{"formula": "Ir3Cr", "sg": "Pm-3m, #221", "xc": "BLYP", "density of states within about 0.2 eV of the Fermi level [states/eV per atom]": 0.711, "mean Fermi velocity [10⁵ m/s]": 5.799, "spin polarisation near the Fermi level [%]": 40.55, "largest spin moment on one atom [μB]": 1.776}
{"formula": "(010)-oriented Ti3Zr2Ge4 surface", "sg": "P2_1/c, #14", "case": "3.4 Å thin film", "xc": "r2SCAN+D3(BJ)-ATM", "work function [eV]": 3.46}
{"formula": "(110)-oriented RhRb3H6 surface", "sg": "Fm-3m, #225", "case": "12.2 Å thin film", "xc": "hybrid DFT (HSE06)", "distance between the film's outermost nuclei [Å]": 11.25, "shortest distance between two atoms [Å]": 1.632}
{"formula": "NbHf2TiC4", "sg": "R3m, #160", "case": "neutral C vacancy (VC) (next to 6 Hf), 32-atom supercell, referenced to the pure elements", "xc": "r2SCAN+SOC", "remark": "doubtful: it includes the strain energy of another functional's geometry", "formation energy [eV]": 1.65}
{"formula": "W4STe7", "sg": "Cm, #8", "case": "Bi at the Te position (BiTe) (site 2 of 7), on 1 of 14 sublattice sites", "xc": "rev-vdW-DF2", "remark": "doubtful: it includes the strain energy of another functional's geometry", "substitution energy [eV]": 1.44}
{"formula": "Pd5Al3", "sg": "Pbam", "xc": "DFT (r2SCAN)", "density of states within about 0.4 eV of the Fermi level [states/eV per atom]": 0.312}
{"formula": "Al4CdP4Se", "sg": "R3m, #160", "xc": "DFT (r2SCAN)", "lattice constant a [Å]": 3.923, "lattice constant c [Å]": 49.15}
{"formula": "NaAlAsO4F", "sg": "C2/c", "case": "neutral He interstitial, 32-atom cell, from the pure elements", "xc": "hybrid DFT (HSE06)", "remark": "doubtful: it includes the strain energy of another functional's geometry", "formation energy [eV]": 1.02}
{"formula": "AlTi3N", "sg": "R-3m, #166", "xc": "DFT (r2SCAN)", "lattice constant a [Å]": 5.820, "lattice constant c [Å]": 7.134, "density [g/cm³]": 4.393, "mean distance to the nearest neighbour [Å]": 2.229, "mean distance from N to its 6 nearest neighbours [Å]": 2.058}
{"formula": "Zr2La2O7", "sg": "Fd-3m, #227", "case": "C at the O position (CO) (next to 4 La), on 1 of 28 sublattice sites", "xc": "v2-sregTM", "net spin moment of the cell [μB]": 2.023, "largest spin moment on one atom [μB]": 0.713}
{"formula": "AlIn2ScN4", "sg": "Amm2, #38", "case": "neutral native In interstitial (In_i), 32-atom supercell, referenced to the pure elements", "xc": "hybrid DFT (HSE06)", "remark": "doubtful: it includes the strain energy of another functional's geometry", "formation energy [eV]": 5.68}
{"formula": "Ni7Pd", "sg": "Fm-3m, #225", "case": "neutral Ni vacancy (VNi) (next to 12 Ni), cell size N_atoms = 32", "xc": "DFT (r2SCAN)", "mean outward shift of the defect site's first shell of neighbours [Å]": -0.013, "largest shift of a host atom [Å]": 0.013}
{"formula": "Zr8C4N3O", "sg": "R-3m, #166", "xc": "DFT (r2SCAN)", "density of states within about 0.4 eV of the Fermi level [states/eV per atom]": 0.256}
{"formula": "Al2MoW5", "sg": "P-4m2, #115", "case": "neutral Al vacancy (VAl), cell size N_atoms = 32", "xc": "HISS", "density of states within about 0.4 eV of the Fermi level [states/eV per atom]": 0.277}
{"formula": "In2Au2Mg3Ge2", "sg": "Cm, #8", "xc": "hybrid DFT (HSE06)", "volume [Å³/atom]": 21.2}
{"formula": "(100)-oriented Ga4InP2As3 surface", "sg": "I-4m2, #119", "case": "4.0 Å thin film", "xc": "HISS", "calculated band gap [eV]": 2.46}
{"formula": "Mg2LaAs2", "case": "(10-11) film, about 10 Å thick (on the ordered crystal's own axes), with Sb for the outermost As", "xc": "hybrid DFT (HSE06)", "calculated band gap [eV]": 0.00}
{"formula": "(010)-oriented Zn2HgCdTe4 surface", "sg": "Cm, #8", "case": "11.1 Å thin film", "xc": "mBEEF", "ionization potential [eV]": 5.53}
{"formula": "Sb6Se4Te5", "sg": "C2/m, #12", "case": "Br at the Se position (BrSe) (3-fold site), on 1 of 12 sublattice sites", "xc": "r2SCAN+D3(BJ)", "substitution energy [eV]": -0.21}
{"formula": "(101)-oriented La2SbO2 surface", "sg": "I4/mmm, #139", "case": "3.8 Å thin film", "xc": "vdW-DF-cx", "remark": "doubtful: the cells may differ in a second way, such as a distortion that only some of them made, so their differences needn't come from the stated change", "work function [eV]": 3.00}
{"formula": "(110)-oriented InLa3Mg2 surface", "sg": "P4/mmm, #123", "case": "13.8 Å thin film", "xc": "r2SCAN+SOC", "work function [eV]": 3.31}
{"formula": "Ga4ZnAs4S", "sg": "R3m, #160", "xc": "DFT-PBEsol", "bulk modulus [GPa]": 70}
{"formula": "(11-20)-oriented Sn6CuAu3Ni2 surface", "sg": "P-31m, #162", "case": "3.6 Å thin film", "xc": "DFT-PBEsol", "work function [eV]": 4.55}
{"formula": "GaSF", "case": "Ge at the Ga position (GeGa) in a sheet, on 1 of 12 sublattice sites", "xc": "r2SCAN+D3(BJ)-ATM", "net spin moment of the cell [μB]": 1, "largest spin moment on one atom [μB]": 0.179}
{"formula": "Ti2CaSrO6", "sg": "I-42m, #121", "case": "neutral Ti vacancy (VTi), cell size N_atoms = 40", "xc": "HSEsol", "calculated widest gap near the Fermi level [eV]": 1.799, "calculated gap between filled and empty levels [eV]": 0.326, "net spin moment of the cell [μB]": 4, "largest spin moment on one atom [μB]": 0.438}
{"formula": "SnCu2Br6", "sg": "R-3, #148", "case": "nanosheet, 2L", "xc": "rVV10", "cleavage energy [J/m2]": 0.32}
{"formula": "Pb8STe7", "sg": "P-1, #2", "case": "In at the Pb position (InPb) (site 2 of 4), on 1 of 16 sublattice sites", "xc": "DFT (r2SCAN)", "lattice constant a [Å]": 4.555, "lattice constant b [Å]": 7.895, "lattice constant c [Å]": 15.78, "mean distance from the doped site to its 6 nearest neighbours [Å]": 3.157, "change in volume per atom [%]": -0.897}
{"formula": "B2 ScZn", "sg": "Pm-3m", "xc": "DFT (LDA)", "density of states within about 0.2 eV of the Fermi level [states/eV per atom]": 1.004, "mean Fermi velocity [10⁵ m/s]": 3.300}
{"formula": "AlInZrHf", "sg": "P4mm, #99", "case": "Sn at the In position (SnIn), on 1 of 8 sublattice sites", "xc": "HSE03", "density of states within about 0.4 eV of the Fermi level [states/eV per atom]": 0.551}
{"formula": "Ni3Ca", "sg": "R-3m, #166", "lab value": "band gap = 0 eV (a metal, no gap)", "xc": "SOGGA11", "calculated band gap [eV]": 0.00}
{"formula": "MoWS3Se", "sg": "P2/m, #10", "case": "nanosheet, 2L", "xc": "rVV10", "ionization potential [eV]": 5.72}
{"formula": "Sc3Se2S", "sg": "Immm, #71", "xc": "r2SCAN+SOC", "formation energy [eV/atom]": -1.93}